Computed values

When Zn4Sc3Y (space group P4/mmm, #123) is calculated with SevenNet-0 (machine-learned potential), the volume is 19.9 Å3/atom.
When Cu3Ag2Ta (space group P4mm, #99) (at 8 GPa) is calculated with r2SCAN+D3(BJ)-ATM, the DOS within ~0.2 eV of EF is 0.476 states/eV per atom.
We ran DFT-HSE06 on CuNb2C MAX phase and found that its DOS within ~0.2 eV of EF is 0.526 states/eV per atom.
We ran DFT-PBEsol on Sn4PbS2Se3 (space group Imm2) (at 1 GPa) (remark: without LO-TO splitting) and found that its highest phonon wavenumber at q = 0 (without LO–TO splitting) is 196 cm⁻¹.
When AlAu2Mg (space group Fm-3m, #225) is calculated with HISS, the calculated electronic band gap is 0.00 eV.
We ran DFT-HSE06 on CdAgCa2 (space group P4/mmm, #123) and found that its calculated electronic band gap is 0.00 eV.
We ran PET-OMAD-S (machine-learned potential) on TiV2Ga3 (space group Cmmm) (+1.2% uniaxial strain along [010]) (remark: without LO-TO splitting) and found that its highest phonon wavenumber at q = 0 (without LO–TO splitting) is 306 cm⁻¹.
When V3B4 (space group Immm, #71) (+2% uniaxial strain along [100], other dimensions held) is calculated with SOGGA11, the DOS within ~0.2 eV of EF is 0.479 states/eV per atom, the strain energy per atom is 5.808 meV atom⁻¹ and the uniaxial stress σ (positive in tension) is 10.65 GPa.
When calcium hexafluoroplumbate (space group R-3, #148) is calculated with PET-MAD-S 1.6 (machine-learned potential), the Voigt–Reuss–Hill shear modulus is 10.00 GPa, the Hill Young's modulus EH is 20.37 GPa, the elastic stiffness coefficient c11 is 18.99 GPa, the elastic stiffness coefficient c12 is -9.47 GPa, the elastic stiffness coefficient c13 is 10.68 GPa and the elastic stiffness coefficient c33 is 37.42 GPa.
We ran DFT-HSE06 on ordered Sn0.25Si0.25Ge0.5 (space group Pmm2, #25) and found that its calculated electronic band gap is 0.17 eV.
When CrNaCsCl6 (space group P312, #149) is calculated with DFT-HSE06, the formation energy is -1.40 eV per atom.
We ran MACE-MPA-0 (machine-learned potential) on Sc2FeRuIn2 (space group Amm2) and found that its volume is 18.3 Å3/atom.
When Mn3AsTe4 (space group I-42m, #121) is calculated with DFT-r2SCAN (remark: not the ground state), the volumetric mass density is 4.784 g/cm3, the average nearest-neighbor distance is 2.740 Å, the cell length a is 6.388 Å, the lattice parameter c is 12.76 Å and the mean distance d_avg of the 4 nearest atoms from the Mn site is 2.733 Å.
When Pt3Pd3Ge2Si (space group P-6) is calculated with DFT-r2SCAN, the calculated electronic band gap is 0.00 eV.
We ran DFT (LDA) on SrCu2Ga3 (space group P6/mmm) and found that its DOS within ~0.2 eV of EF is 0.273 states/eV per atom.
When MnAlGe (P4/nmm) is measured, the volume is 15.15 Å³/atom (diffraction). When manganese aluminum germanide (space group I4mm, #107) is calculated with DFT-HSE06, the volume is 12.6 Å3/atom.